Experiment gives KGdMo2O8 (Pbcn) a volume of 15.51 Å³/atom (293 K, diffraction).
Q: What does DFT (r2SCAN) give for triclinic potassium gadolinium molybdate?
A: The volume is 14 Å³/atom.

Q: What does r²SCAN0 give for SrCa3O4 [Pm-3m]?
A: The volume is 15 Å³/atom.

Q: What does r²SCANh give for VTa16Ba7O48 [No. 162]?
A: The volume is 15 Å³/atom.

Task: estimate the hybrid DFT (HSE06) result for Ga2GeSe [No. 122].
Answer: volume 24 Å³/atom

Experiment gives LaMgTl (P-62m) a volume of 28.07 Å³/atom (diffraction).
Task: estimate the DFT (r2SCAN) result for LaMgTl [P-62m].
Answer: volume 29 Å³/atom

Task: estimate the DFT (r2SCAN) result for Be4Mo [No. 139].
Answer: volume 9 Å³/atom

In the lab, Mg3P2 (Ia-3) shows a volume of 21.65 Å³/atom (diffraction).
Q: What does r²SCAN+rVV10 give for anti-bixbyite magnesium phosphide (treated as non-magnetic)?
A: The volume is 22 Å³/atom.

Q: What does DFT (r2SCAN) give for InPt2Y2 [No. 127]?
A: The volume is 22 Å³/atom.

Q: What does r²SCAN+rVV10 give for Sc5PSe4 [No. 87]?
A: The volume is 20 Å³/atom.

Q: What does hybrid DFT (HSE06) give for BaZr2O5 [Pnma]?
A: The volume is 16 Å³/atom.

Q: What does r²SCAN+rVV10 give for Sn3CdCu2S8 [No. 212]?
A: The volume is 21 Å³/atom.

Q: What does DFT (r2SCAN) give for Zr4YN5 [No. 12]?
A: The volume is 12 Å³/atom.

Task: estimate the DFT (r2SCAN) result for TiOsGe [Ima2].
Answer: volume 15 Å³/atom

Experiment gives K2O2 (Cmce) a volume of 19.10 Å³/atom (diffraction).
Task: estimate the DFT (r2SCAN) result for K2O2 (potassium peroxide) [No. 64] (treated as non-magnetic).
Answer: volume 19 Å³/atom

Task: estimate the hybrid DFT (HSE06) result for ThCuKS3 [No. 63].
Answer: volume 25 Å³/atom

Q: What does HSEsol give for Cd8Hg3MgS12 [No. 1]?
A: The volume is 24 Å³/atom.

Task: estimate the DFT (r2SCAN) result for ZnIrZr [No. 63].
Answer: volume 17 Å³/atom

Q: What does DFT (r2SCAN) give for Ga5As3Te3 [No. 25]?
A: The volume is 27 Å³/atom.

Task: estimate the DFT (r2SCAN) result for SnPt7Na16H16F64 [No. 12].
Answer: volume 11 Å³/atom

Q: What does DFT (r2SCAN) give for monoclinic lithium stannate?
A: The volume is 10 Å³/atom.

Task: estimate the r²SCAN+rVV10 result for TmTe5 [No. 63].
Answer: volume 35 Å³/atom

Task: estimate the r²SCAN+rVV10 result for Ba3GeCl2 [No. 12].
Answer: volume 36 Å³/atom

Task: estimate the rev-vdW-DF2 result for Bi4As2Te3 [No. 164].
Answer: volume 31 Å³/atom

Task: estimate the DFT-PBEsol result for NiAs-type TiAs [P63/mmc].
Answer: volume 17 Å³/atom